{"formula": "hexagonal MoZrS4", "sg": "No. 187", "case": "+0.8% uniaxial strain along [0001]", "xc": "GFN1-xTB (tight binding)", "remark": "doubtful: it relaxed to a cell whose proportions differ from the given one's by over 8%", "volume per atom [Å³/atom]": 19.6}
{"formula": "trigonal ZnHgTe2", "sg": "No. 156", "xc": "PBEsol", "remark": "without LO-TO splitting", "maximum zone-center phonon frequency (no LO-TO splitting) [cm-1]": 174}
{"formula": "cubic AuYNa2Cl6", "sg": "No. 225", "xc": "WC", "computed minimum direct band gap [eV]": 2.329}
{"formula": "L10 ZnNi", "sg": "No. 123", "case": "-1% uniaxial strain along [110]", "xc": "PBE", "remark": "without LO-TO splitting", "maximum zone-center phonon frequency (no LO-TO splitting) [cm-1]": 250}
{"formula": "monoclinic CrW2Ta2Hf", "sg": "No. 12", "case": "on the lattice of TiTa2W2Cr", "xc": "r2SCAN", "D(E) averaged from about 0.2 eV below to about 0.2 eV above EF [states/eV per atom]": 0.404}
{"formula": "cubic In4As3P", "sg": "No. 215", "case": "+1.6% biaxial strain in the (001) plane", "xc": "GFN1-xTB (tight binding)", "minimum optical phonon frequency ω_min at the Γ point (imaginary modes negative) [cm-1]": 21.82}
{"formula": "trigonal GaInBAs3", "sg": "No. 156", "xc": "SevenNet-0 (machine-learned potential)", "remark": "without LO-TO splitting", "maximum zone-center phonon frequency (no LO-TO splitting) [cm-1]": 457}
{"formula": "rhombohedral ZnCdSe2", "sg": "No. 160", "case": "+2% biaxial strain in the (0001) plane, other dimensions held", "xc": "vdW-DF-cx", "computed energy gap [eV]": 0.75, "lab value": "unstrained ZnCdSe2 (alloy, F-43m): band gap 2.1 eV (experimental value quoted from Adachi's 2009 compilation)"}
{"formula": "AuIn3Sn4", "sg": "C2/m", "xc": "PBE", "volumetric mass density [g cm⁻³]": 7.316, "average nearest-neighbor distance [angstrom]": 2.941, "lattice constant a [angstrom]": 14.29, "unit cell dimension b [angstrom]": 4.369, "c-axis length [angstrom]": 8.545, "conventional unit-cell parameter β [deg]": 120.1}
{"formula": "Sn3Si2GeO12", "sg": "P2", "case": "at 2.5 GPa", "xc": "PBE", "average electron effective mass [m0]": 0.40}
{"formula": "Mn3NiAs", "sg": "P4/mmm", "xc": "PET-OMat-S (machine-learned potential)", "remark": "not the ground state", "formation energy per atom [eV atom⁻¹]": 0.59}
{"formula": "monoclinic GeSiN2O", "sg": "No. 9", "case": "+1.5% biaxial strain in the (001) plane", "xc": "PET-OMAD-S (machine-learned potential)", "volume per atom [Å³/atom]": 13.2}
{"formula": "monoclinic TaNb2TiC4", "sg": "No. 10", "xc": "PBEsol", "D(E) averaged from about 0.2 eV below to about 0.2 eV above EF [states/eV per atom]": 0.349}
{"formula": "tetragonal SnZrBa2O6", "sg": "No. 123", "xc": "rigid-ion Morse (force field)", "volume per atom [Å³/atom]": 14.4}
{"formula": "Ge2SSe", "case": "2D slab", "xc": "PBE", "remark": "doubtful: it relaxed to a cell whose proportions differ from the given one's by over 8%", "E_vac − E_CBM [eV]": 3.34}
{"formula": "tetragonal NiPtSi2", "sg": "No. 99", "xc": "PBEsol", "volume per atom [Å³/atom]": 12.9}
{"formula": "monoclinic V2CrInO8", "sg": "No. 12", "case": "-2% biaxial strain in the (001) plane", "xc": "PBE", "highest spin moment of any atom [μB]": 2.831}
{"formula": "trigonal Nb2SSe2Te", "sg": "No. 156", "case": "on the lattice of Mo2SSe2Te", "xc": "PBE", "D(E) averaged from about 0.2 eV below to about 0.2 eV above EF [states/eV per atom]": 1.149}
{"formula": "rhombohedral NbAlMg2O6", "sg": "No. 146", "case": "R3 order with 77% unlike pairs", "xc": "PET-OMat-S (machine-learned potential)", "volume per atom [Å³/atom]": 10.5}
{"formula": "trigonal Ta2LiNaO4", "sg": "No. 164", "case": "+0.8% biaxial strain in the (0001) plane", "xc": "HSE06@PBE", "computed minimum direct band gap [eV]": 2.252}
{"formula": "cubic Ni6Eu3Si2", "sg": "No. 229", "xc": "PBE+U", "volume per atom [Å³/atom]": 16.5}
{"formula": "monoclinic NiIr2TiSi4", "sg": "No. 6", "case": "+3.38% shear strain between [100] and [010]", "xc": "PBE", "average nearest-neighbor distance [angstrom]": 2.355, "d_min(Ir–first shell) [angstrom]": 2.322, "distance from Ir to its farthest first-shell neighbor [angstrom]": 2.727}
{"formula": "tetragonal ZnSiSb2", "sg": "No. 123", "xc": "r2SCAN", "remark": "doubtful: it includes the strain energy of another functional's geometry", "formation energy per atom [eV atom⁻¹]": 0.53}
{"formula": "tetragonal Al4NiCoRh2", "sg": "No. 123", "xc": "PBE", "computed energy gap [eV]": 0.00}
{"formula": "rhombohedral ZnHgSSe", "sg": "No. 160", "case": "+1% biaxial strain in the (0001) plane", "xc": "PBE", "strain perpendicular to the (0001) plane [%]": -0.709}
{"formula": "WSeTe", "case": "sheet", "xc": "PBEsol", "IP [eV]": 4.85}
{"formula": "MnFePtNi9", "sg": "Amm2", "case": "-1.2% biaxial strain in the (001) plane", "xc": "SevenNet-0 (machine-learned potential)", "total energy per atom referenced to zero strain [meV per atom]": 3.082, "mean in-plane stress σ∥ (positive = tensile) [GPa]": -3.627}
{"formula": "GaInSSe", "case": "2D slab", "xc": "PBEsol", "mean 2D Young's modulus [N/m]": 59.45}
{"formula": "trigonal Mg2CdSe3", "sg": "No. 164", "xc": "PET-OMat-S (machine-learned potential)", "volume per atom [Å³/atom]": 21.9}
{"formula": "monoclinic GeSi3O8", "sg": "No. 12", "case": "-0.8% biaxial strain in the (001) plane", "xc": "HSE06@PBE", "computed minimum direct band gap [eV]": 6.090}
{"formula": "LaFeZn2", "sg": "P4/mmm", "xc": "PET-OMat-S (machine-learned potential)", "remark": "not the ground state", "minimum optical phonon frequency ω_min at the Γ point (imaginary modes negative) [cm-1]": 97.43}
{"formula": "cubic GaAlAs2", "sg": "No. 216", "xc": "PBE+D3(BJ)", "remark": "doubtful: it includes the strain energy of another functional's geometry", "formation energy per atom [eV atom⁻¹]": -0.35}